First-principles data

According to DFT (r2SCAN), wurtzite gallium arsenide (P6_3mc) has a Hill-averaged shear modulus G_H of 46.40 GPa, an aggregate Young's modulus Y (VRH) of 115.1 GPa and an energy relative to zinc blende of 12.17 meV atom⁻¹. Experiment gives GaAs (F-43m) a shear modulus of 46.6 GPa and a Young's modulus of 117 GPa.
At the Tersoff (force field) level, SiGe (Cm) shows an average volume per atom of 21.3 Å³ per atom.
At the hybrid DFT (HSE06) level, a free-standing 2D crystal of NbCoS4 (uniaxial strain of +1% parallel to the shortest primitive vector) (remark: doubtful: the step to a band edge, which was taken from another method's bands, may not hold here) shows an electron affinity of 5.00 eV.
According to DFT (PBEsol), BiBa4Sb (I4mm) ((001) biaxial strain, ε_∥ = -3%, ε_⊥ = 0) (remark: doubtful) has a N(E) within ~0.2 eV of E_F of 0.710 states/eV per atom.
According to SevenNet-l3i5 (machine-learned potential), MnCaTe2 (C2/m) has a B_0 of 38 GPa.
According to PET-MAD-S 1.6+D3(BJ) (machine-learned potential), Mg2Zn3S4Se (R3m) has a ΔE_f of -1.27 eV per atom.
According to DFT (LDA), fcc nickel (ferromagnetic) has a N(E) within ~0.4 eV of E_F of 1.571 states/eV per atom, a spin polarisation near the Fermi level of -70.20 % and a largest atomic spin magnetic moment of 0.635 Bohr magnetons. When Ni (Fm-3m) is measured, the ordered moment is 0.6 μB (for Ni, reduced to saturation at 0 K).
According to DFT (r2SCAN), PtAuSn2 (P-3m1) has a N(E) within ~0.2 eV of E_F of 0.453 states/eV per atom and a mean magnitude of the group velocity on the Fermi surface of 7.680 10⁵ m/s.
At the MACE-MPA-0 (machine-learned potential) level, Sr2CrReO6 (Fm-3m) shows an average volume per atom of 12.4 Å³ per atom.
At the SCAN level, wurtzite AlAs (P63mc) shows a B_0 of 77 GPa. In the lab, AlAs (F-43m) shows a bulk modulus of 77.2 GPa.
According to DFT (PBEsol), Pd2CoNiGe2 (P-6m2) has a N(E) within ~0.2 eV of E_F of 0.586 states/eV per atom.
At the DFT (PBEsol) level, TaTi2 (P3m1) shows an average volume per atom of 16.9 Å³ per atom.
At the DFT (PBEsol) level, InAu3 (Pm-3m) shows a density of 16.35 g/cm3, an average nearest-neighbour interatomic distance of 2.938 Å, a lattice parameter a of 4.154 Å and a minimum distance from Au to any other atom of 2.938 Å.
According to PET-OMat-S (machine-learned potential), ScMn2CrN (P4/mmm) (remark: without LO-TO splitting) has a maximum zone-center phonon frequency (no LO-TO splitting) of 612 cm⁻¹.
At the HSE03 level, BaCaTi2O6 (Pmm2) (+4.5% uniaxial strain along [010]) shows a calculated direct band gap of 3.351 eV.
At the AM05 level, TiSnS4 (P3m1) (remark: doubtful) shows a reciprocal of the direction-averaged inverse hole effective mass of 0.224 m_0.
At the PBE+D3(BJ) level, ordered AlSe0.75S0.25 (P3m1) ((0001) biaxial strain, ε_∥ = +3%, ε_⊥ = 0) shows a conduction-band effective mass of 0.67 m_0.
At the TPSS level, hexagonal nickel antimonide (ε_biax = +1.5% in the (0001) plane) shows a N(E) within ~0.2 eV of E_F of 0.603 states/eV per atom and a mean magnitude of the group velocity on the Fermi surface of 6.024 10⁵ m/s.
According to DFT (PBEsol), NiTiZr2Si4 (Pm) has an average volume per atom of 15.6 Å³ per atom.
According to DFT (r2SCAN), wurtzite mercury selenide (P6_3mc) has a melting point of 880.9 K. Experiment gives HgSe (sphalerite, F-43m) a melting point of 1070 K.
At the vdW-DF-cx level, a free-standing 2D crystal of ordered Sn0.5Ge0.5Bi2Se4 (ε_biax = +1% in plane) (remark: doubtful) shows an electron work function of 5.75 eV.
At the DFT (PBE) level, Cu2Mn2AsSb (P4mm) (remark: not the ground state) shows a magnetization M of 1.20 μB per atom.
According to DFT (PBE), thiospinel Ir2CuS4 (Fd-3m) (ε_biax = -3% in the (001) plane) (remark: doubtful) has a N(E) within ~0.4 eV of E_F of 0.490 states/eV per atom.
At the PET-MAD-S 1.6 (machine-learned potential) level, AlSc2YN4 (C2) (ε_biax = -1.5% in the (100) plane) shows an E_strain of 7.370 meV atom⁻¹ and a half-trace of the in-plane stress tensor (compression negative) of -7.089 GPa.